Simulation summary

ferrous chloride [#12] by revPBE (remark: not the ground state) → largest local magnetic moment (spin contribution) 3.508 μB; vs experimental value: FeCl2 (hexagonal, R-3m): ordered moment 4.4 μB (for Fe, neutron diffraction)
CaFe₂HfO₆ [#155] by DFT (PBEsol) → largest local magnetic moment (spin contribution) 2.500 μB
S₄SnV [#164], -0.5% [1-100] uniaxial strain by PBE+D3(BJ) → largest local magnetic moment (spin contribution) 1.082 μB, energy relative to the unstrained structure 0.160 meV atom⁻¹, tension-positive uniaxial stress -0.592 GPa
K2CaCo2F8 [R-3m] by PBE+U → largest local magnetic moment (spin contribution) 2.750 μB
MgMn5O8 [C2] by PBE+U → largest local magnetic moment (spin contribution) 4.550 μB
Li2NiW2O8 [P-1], -1% biaxial strain in the (010) plane by DFT (PBE) → largest local magnetic moment (spin contribution) 1.630 μB; vs experimental value: unstrained Li2NiW2O8 (triclinic, P-1): ordered moment 1.8 μB (for Ni, 1.5 K, neutron powder diffraction)
AlTe₄V, 2D sheet, in-plane strain: +1.6%, biaxial by HSE06 hybrid DFT → largest local magnetic moment (spin contribution) 1.389 μB
Co₃P₄Rh₃Sc [#187] by DFT (PBE) → largest local magnetic moment (spin contribution) 0.000 μB
Li₂Mn₃O₈Ta [#166] by PBE+U → largest local magnetic moment (spin contribution) 3.880 μB
Al₈Fe₂Ga₂Gd [#63] by PBE+U → largest local magnetic moment (spin contribution) 6.920 μB
monoclinic MnS₄Sb₂ [#12], +0.75% (001) biaxial strain by r2SCAN meta-GGA → largest local magnetic moment (spin contribution) 4.398 μB
Pb2CuTeO6 [I4/m], -1% biaxial strain in the (001) plane by DFT (PBEsol) → largest local magnetic moment (spin contribution) 0.583 μB, energy relative to the unstrained structure 1.650 meV atom⁻¹, average in-plane stress (σxx + σyy)/2 (tensile > 0) -2.103 GPa
nickel metavanadate [#2], +2% [001] uniaxial strain by r2SCAN meta-GGA → largest local magnetic moment (spin contribution) 1.541 μB
Ga₂GdInO₆ [#8] by DFT (PBE) → largest local magnetic moment (spin contribution) 6.771 μB
Cd₉Ga₃V₂ [#164] by DFT (PBE) → largest local magnetic moment (spin contribution) 0.000 μB
Hf₂O₈TiV [#8] by DFT (PBEsol) → largest local magnetic moment (spin contribution) 0.926 μB
CdCl2-type nickel chloride, +2% (0001) biaxial strain by rev-vdW-DF2 → largest local magnetic moment (spin contribution) 1.429 μB, energy relative to the unstrained structure 4.941 meV atom⁻¹, average in-plane stress (σxx + σyy)/2 (tensile > 0) 2.263 GPa; vs experimental value: unstrained NiCl2 (CdCl2 type, R-3m): ordered moment 2.11 μB (for Ni)
Co₂MnNb₂O₈ [#15] by PBE+U → largest local magnetic moment (spin contribution) 4.610 μB
Na4RuIrO6 [C2], at 6 GPa by vdW-DF-cx → largest local magnetic moment (spin contribution) 1.429 μB
Fe₂K₄NiO₆ [#12] by PBE+U → largest local magnetic moment (spin contribution) 2.980 μB
CrCuF₆Li [#102] by r2SCAN meta-GGA → largest local magnetic moment (spin contribution) 2.850 μB
Ca2LaFeO6 [R-3], -1.2% biaxial strain in the (0001) plane by PBE+U → largest local magnetic moment (spin contribution) 3.122 μB
chromium niobate [#65] by r2SCAN meta-GGA → largest local magnetic moment (spin contribution) 2.839 μB
VO2 [P21/c] by DFT (PBE) (remark: doubtful) → largest local magnetic moment (spin contribution) 0.828 μB
FeLi₃Ni₂O₆ [#12] by PBE+U → largest local magnetic moment (spin contribution) 4.220 μB
BaBiFeO₆Sr [#216] by DFT (PBE) (remark: not the ground state) → largest local magnetic moment (spin contribution) 2.480 μB
AsBrV, 2D sheet, in-plane strain: +2%, biaxial by DFT (PBE) (remark: doubtful: the smearing may have much effect on the result) → largest local magnetic moment (spin contribution) 0.538 μB
AsMn₂Na₂Sb [#99], -1.2% [110] uniaxial strain by DFT (PBE) → largest local magnetic moment (spin contribution) 3.994 μB
AlBiFe₆N₂ [#225] by HSE06 hybrid DFT → largest local magnetic moment (spin contribution) 2.431 μB
Br₂Cl₂MnNi [#12] by DFT (PBE) → largest local magnetic moment (spin contribution) 4.317 μB
F₈MnRb₂V [#13] by PBE+U → largest local magnetic moment (spin contribution) 3.860 μB
lithium iron phosphate [#62], +0.8% (100) biaxial strain by DFT (PBE) (remark: not the ground state) → largest local magnetic moment (spin contribution) 3.603 μB, energy relative to the unstrained structure 0.539 meV atom⁻¹, average in-plane stress (σxx + σyy)/2 (tensile > 0) 1.309 GPa; vs experimental value: unstrained LiFePO4 (olivine, Pnma): ordered moment 3.93 μB (single crystal, for Fe, 10 K, single-crystal neutron diffraction)